- rhombohedral LaGaO₃, neutral vacancy on the La sublattice (VLa): DFT (r2SCAN) change of the net moment by a vacancy 1 μB
- WMn8Ni9Al18 (C2/m), (11-1) surface: DFT (r2SCAN) work function 4.74 eV
- As₂TeSe₂ (C2/m): DFT (r2SCAN) density 5.24 g/cm³, energy above competing phases 12 meV/atom, cohesive energy 2.69 eV/atom
- Ba₂SrV₂O₈(0001) (R-3m): DFT (r2SCAN) ionization energy 4.37 eV
- Y₃SiN₂(20-21) (P6₃/mmc): r2SCAN+rVV10 surface energy 1.37 J/m²
- BaCuS₃ (P2₁): DFT (r2SCAN) formation energy -1.07 eV per atom
- CsNa₃Li₁₂Si₄O₁₆ (I4/m): DD-r2SCANH with spin-orbit coupling computed band gap 8.92 eV
- In₄SbTe₃ (I4/mmm), neutral vacancy on the In sublattice (VIn): r2SCAN+rVV10 change of the net moment by a vacancy 0.00 μB
- La₇Os₄C₉ (C2/m): DFT (r2SCAN) magnetic moment 0.00 μB per atom
- Ta₂MoIr(001) (P4₂/mmc): DFT (r2SCAN) surface energy 3.07 J/m²
- ZrTa2Pd9 (I4/mmm): DFT (r2SCAN) bulk modulus 211 GPa
- Lu₁₂Y₁₁AgO₂₄(O₂)₁₂ (Cm): HSEsol (remark: the magnetic order is undecided) largest atomic moment 0.67 μB, magnetisation 0.03 T
- CrPt₂ (I4/mmm): RPBE (remark: on (001)) double layer's capacitance in RPBE 14.0 μF/cm², potential of zero charge in RPBE 0.19 V
- Pt₂Cu₂Be(001) (I4/mmm), slab: large: RPBE adsorption energy of H2O by RPBE -0.11 eV, adsorption energy of NH3 by RPBE -0.35 eV, adsorption energy of H2O less that of NH3 by RPBE 0.237 eV
- IrGe(001) (Pnma): DFT (PBEsol) surface energy 1.72 J/m²
- Ac₂OsO₆ (P2₁/c): r2SCAN+rVV10 formation energy -2.67 eV per atom
- BaPb₂As₂ (R-3m): r2SCAN+rVV10 bulk modulus 37 GPa
- MoOsBe4 (F-43m): DFT (r2SCAN) magnetic moment 0.00 μB per atom
- CaPt₇(SO₄)₈ (P-1): hybrid DFT (HSE06) computed band gap with spin-orbit coupling 3.62 eV, density 4.90 g/cm³, energy above competing phases 34 meV/atom
- Ga₃AsTeSe₂ (Cm): r2SCAN+rVV10 density 5.31 g/cm³, energy above competing phases 27 meV/atom, cohesive energy 3.39 eV/atom
- β-SnSe: DFT (r2SCAN) electronic permittivity by r2SCAN 21.94; vs observed: SnSe (Pnma): electronic permittivity 18 (single crystal, along b, 295 K, far-infrared reflectance)
- Ag₂HgSiTeSe₃ (P1): hybrid DFT (HSE06) computed band gap 1.58 eV
- Sr₃Pd₂P₃ (Cmcm): DFT (r2SCAN) density 5.20 g/cm³, energy above competing phases 34 meV/atom, cohesive energy 4.09 eV/atom, states at Fermi level 0.33 per eV per atom
- Ta₅NbC₄(100) (C2/m): DFT (r2SCAN) work function 4.36 eV